In2GaTe2Se (Immm) was studied in r²SCAN, where its average DOS within approximately ±0.2 eV of the Fermi level equals 0.344 states/eV per atom.

Within GGA-PBE, Ni2GaBi (Pmn21) (+1.6% biaxial strain in the (001) plane, other dimensions held) is found to have an average DOS within approximately ±0.2 eV of the Fermi level of 0.612 states/eV per atom, an elastic strain energy of 4.681 meV/atom and an average of the two in-plane principal stresses (tension taken as positive) of 2.978 GPa.

AlCu (P4/nmm, tetragonal) was studied in RPBE, where its average DOS within approximately ±0.2 eV of the Fermi level equals 0.261 states/eV per atom and its average Fermi velocity equals 8.736 10⁵ m/s.

body-centered cubic Ti was studied in PW91, where its average DOS within approximately ±0.2 eV of the Fermi level equals 2.159 states/eV per atom and its average Fermi velocity equals 3.138 10⁵ m/s.

Within r²SCAN, Fe₂N₃ (P3̄m1, trigonal) is found to have an average DOS within approximately ±0.2 eV of the Fermi level of 0.244 states/eV per atom, a DOS spin polarization near E_F of 41.29 % and a largest local spin magnetic moment μ_spin of 2.508 μB.

rock-salt TiC (Fm3̄m, cubic) was studied in LDA, where its average DOS within approximately ±0.2 eV of the Fermi level equals 0.152 states/eV per atom and its average Fermi velocity equals 5.535 10⁵ m/s.

Within GGA-PBEsol, NbHfSe2Te2 (P-6m2) (at 3 GPa) is found to have an average DOS within approximately ±0.2 eV of the Fermi level of 0.725 states/eV per atom.

CdSnN₂ (R3m, rhombohedral) was studied in GGA-PBEsol, where its average DOS within approximately ±0.2 eV of the Fermi level equals 0.177 states/eV per atom and its average Fermi velocity equals 1.942 10⁵ m/s.

Measurements on unstrained MnTe (hexagonal NiAs type, P63/mmc) find an ordered moment of 4.8 μB (for Mn, neutron diffraction). Within WC+SOC, MnTe (P6₃/mmc, hexagonal) (ε_biax = +1.5% in the (112̄0) plane) is found to have an average DOS within approximately ±0.2 eV of the Fermi level of 0.343 states/eV per atom, an average Fermi velocity of 3.013 10⁵ m/s and a largest local spin magnetic moment μ_spin of 3.825 μB.

Within GGA-PBEsol, AgInOS (P3m1, trigonal) (P = 2 GPa) is found to have an average DOS within approximately ±0.2 eV of the Fermi level of 0.397 states/eV per atom and an average Fermi velocity of 2.930 10⁵ m/s.

In2O (Pn-3m) was studied in revPBE, where its average DOS within approximately ±0.2 eV of the Fermi level equals 0.538 states/eV per atom.

Within r²SCAN, ScVBr₆ (P3̄1m, trigonal) (in the ScVCl₆ lattice) is found to have an average DOS within approximately ±0.2 eV of the Fermi level of 0.613 states/eV per atom, a DOS spin polarization near E_F of 100 % and a largest local spin magnetic moment μ_spin of 1.791 μB.